r2SCAN+D3 run on tetragonal lanthanum oxytelluride (La2O2Te) [I4/mmm, #139] finished: calculated E_gap = 2.48 eV
an optimally tuned hybrid with spin-orbit coupling run on eulytite-type bismuth germanate, structure relaxed at the r²SCAN level finished: calculated E_gap = 5.13 eV; vs measured: band gap 4.1 eV (eulytite, 298 K, approximate)
G0W0 from r2SCAN, plus r2SCAN's shift by spin-orbit coupling run on Pb3(B3O7)(NO3) [Pnma], on the r2SCAN structure finished: calculated E_gap = 5.71 eV
PBE+D3 run on tetragonal zinc indium telluride (ZnIn2Te4) [I-4, #82] finished: calculated E_gap = 0.91 eV; vs measured: band gap 1.4 eV (roughly, a direct gap, at an unstated temperature, by optical absorption)
BEEF-vdW run on orthorhombic cesium lithium sulfate (CsLiSO4) [Pnma, #62] finished: calculated E_gap = 5.24 eV
r2SCAN0 run on zinc-blende beryllium selenide finished: calculated E_gap = 4.44 eV; vs measured: band gap 4.3 eV (adamantine, 300 K)
LAK run on hexagonal cesium arsenide (Cs3As) [P63cm, #185] finished: calculated E_gap = 0.24 eV
DFT (LDA) run on monoclinic BaCuB2O5 [C2, #5] finished: calculated E_gap = 0.56 eV
B3LYP run on rhombohedral Na2SrGeS4 [R3c, #161] finished: calculated E_gap = 3.97 eV; vs measured: band gap 3.8 eV (powder, optical absorption edge)
PBE0 run on orthorhombic Rb4Ge(P2Se6)2 [Pca21, #29] finished: calculated E_gap = 3.20 eV; vs measured: Rb4Ge(P2Se6)2 (orthorhombic): band gap 2.0 eV
DFT (LDA) run on antifluorite Rb2S [Fm-3m] finished: calculated E_gap = 1.90 eV
B3LYP run on rhombohedral silver orthoperiodate (Ag5IO6) [R-3c, #167] finished: calculated E_gap = 1.44 eV; vs measured: band gap 1.4 eV (optical)